DFT results

Q: What does HISS give for the (0 1 0) facet of FrHPo (#38) (6.2 Å slab)?
A: The calculated smallest direct gap is 1.191 eV.

Q: What does MVS give for the (0 1 0) facet of ordered In$_{0.5}$Al$_{0.5}$N (#33) (16.6 Å slab)?
A: The ionization energy is 5.8 eV.

Q: What does r2SCAN give for substitutional Sb on the Si site in ordered Sn$_{0.5}$Ge$_{0.25}$Si$_{0.25}$ (#24) (with 25% antimony)?
A: The lattice constant a is 6.188 Å, the lattice constant b is 6.197 Å, the lattice constant c is 12.17 Å, the mean distance from the doped site to its 4 nearest neighbours is 2.770 Å and the change in volume per atom is 5.154 %.

In experiments on bulk Sr2TiO3F2 (P4/nmm), the band gap is 3.36 eV (powder, 295 K, diffuse reflectance).
Q: What does HSE06 give for the (100) surface of Sr2TiO3F2 (P4/nmm) (5.6 Å film)?
A: The calculated band gap is 4.5 eV.

Task: estimate the r2SCAN+rVV10 result for a freestanding sheet of Bi$_2$PoSe$_2$ (#160) (1 monolayer) (remark: doubtful: it includes the strain energy of another functional's geometry).
Answer: formation energy -0.3 eV/atom

Q: What does HSE06 give for Hf$_4$N (#65) (remark: doubtful: it includes the strain energy of another functional's geometry)?
A: The formation energy is -0.8 eV/atom.

Task: estimate the r2SCAN50 result for ordered CaBiO$_2$I$_{0.25}$Br$_{0.75}$ (#8).
Answer: calculated band gap 6.8 eV

Task: estimate the HSE06 result for Hf$_6$MnSn$_2$ (#189).
Answer: density of states within about 0.4 eV of the Fermi level 0.631 states/eV per atom

Q: What does PBEsol give for CuHg$_2$AlS$_4$ (#82)?
A: The bulk modulus is 73 GPa.

Q: What does PBEsol give for the (1 0 1) facet of L10 VRh (8.7 Å slab)?
A: The density of states within about 0.2 eV of the Fermi level is 1.241 states/eV per atom.

Task: estimate the MS-PBEl result for a neutral Cr-on-vanadium antisite defect in TiVCrMn (#216) (32-atom simulation cell).
Answer: density of states within about 0.4 eV of the Fermi level 1.165 states/eV per atom

Task: estimate the PBEsol result for the (110) surface of RbK2P (Fm-3m) (11.2 Å film).
Answer: calculated smallest direct gap 0.347 eV

Task: estimate the HISS result for the (0 1 0) facet of AuSnSbTe$_3$ (#11) (4.3 Å slab).
Answer: calculated smallest direct gap 1.431 eV

Q: What does PBEsol+SOC give for Y$_3$NpSb$_4$ (#221)?
A: The density of states within about 0.4 eV of the Fermi level is 0.867 states/eV per atom, the largest spin moment on one atom is 3.337 μB, the largest orbital moment on one atom, in size is 4.117 μB and the energy of mixing from NpSb and YSb in the Fm-3m structure is 4.652 meV/atom.

Q: What does r2SCAN give for substitutional Ge on the As site (site 1 of 5) in ordered In$_{0.25}$Al$_{0.75}$As (#115) (with 3.12% germanium)?
A: The lattice constant a is 4.076 Å, the lattice constant c is 23.30 Å, the mean distance from the doped site to its 4 nearest neighbours is 2.598 Å and the change in volume per atom is 0.044 %.

Task: estimate the HSE06 result for a neutral Cl vacancy in a sheet of AsSeCl (36-atom simulation cell) (remark: doubtful).
Answer: electron affinity 4.9 eV

Q: What does PBEsol give for MgW4Ir5 (P4/mmm)?
A: The elastic constant C33 is 400.1 GPa, the elastic constant C44 is 197.1 GPa, the Poisson's ratio (Hill average) is 0.259, the longitudinal speed of sound in a polycrystal is 5.111 km/s, the transverse speed of sound in a polycrystal is 2.916 km/s and the elastic Debye temperature is 393.4 K.

Q: What does HSE06 give for the (10$\bar{1}$0) facet of Mg$_3$Y$_2$Cu (#194) (5.1 Å slab)?
A: The calculated band gap is 0.0 eV.

Q: What does r2SCAN give for MgZn3SeTe3 (Pmm2)?
A: The volume is 28 Å³/atom.

Q: What does HSE03 give for substitutional Pb on the Al site in trititanium aluminide (#139) (1 out of 9)?
A: The density of states within about 0.4 eV of the Fermi level is 0.761 states/eV per atom.

Task: estimate the PBEsol result for ordered BeZn$_{2.5}$Hg$_{1.5}$Te$_5$ (#6).
Answer: formation energy -0.3 eV/atom

Q: What does r2SCAN give for the (1 1 0) facet of ZrNb$_2$Mo (#123) (6.8 Å slab)?
A: The calculated band gap is 0.0 eV.

Q: What does rev-vdW-DF2 give for substitutional Br on the Te site (site 1 of 3) in Hf$_5$Te$_8$ (#12) (1 out of 16)?
A: The density of states within about 0.4 eV of the Fermi level is 0.519 states/eV per atom.

Task: estimate the r2SCANh result for CsRbSrSn$_2$S$_4$ (#8).
Answer: calculated band gap 1.5 eV

Q: What does HSE12s give for the (11$\bar{2}$0) facet of PbSb2O6-type manganese antimonate (10.4 Å slab)?
A: The net magnetic moment is 0.6 μB/atom.

Q: What does PBEsol give for Zr$_2$CoNi (#11)?
A: The volume is 16 Å³/atom.

Task: estimate the MGGAC result for ordered Mg$_{0.5}$Zn$_{0.5}$Se (#65).
Answer: hole mass (harmonic mean over directions) 0.771 m_e

Task: estimate the LDA result for the (110) surface of Nb2Rh3Zn (P4/mmm) (4.1 Å film) (remark: doubtful: it includes the strain energy of another functional's geometry).
Answer: surface energy 2.6 J/m2

Q: What does vdW-DF2 give for Bi$_6$SeS$_5$Te$_3$ (#8) (remark: doubtful: it includes the strain energy of another functional's geometry)?
A: The energy of mixing from Bi2Se2Te and Bi2S2Te in the R3m structure is -2.269 meV/atom.

Task: estimate the HISS result for the (11$\bar{2}$0) facet of OsTlO$_3$ (#148) (5.4 Å slab).
Answer: electron affinity 3.6 eV

Task: estimate the EAM (force field) result for the (1 1 0) facet of Co$_2$NiCu$_2$ (#107) (5.2 Å slab).
Answer: surface energy 1.8 J/m2

Task: estimate the SCAN result for ordered CuIn$_{0.25}$Ga$_{0.25}$Al$_{0.5}$S$_2$ (#38).
Answer: calculated band gap 1.0 eV